How well do first-principles methods describe C10H8AgN3O2 (P2/c)?

Volume: calculated: r2SCAN+rVV10 9.8 Å³/atom | measured: 10.35 Å³/atom (220 K, diffraction)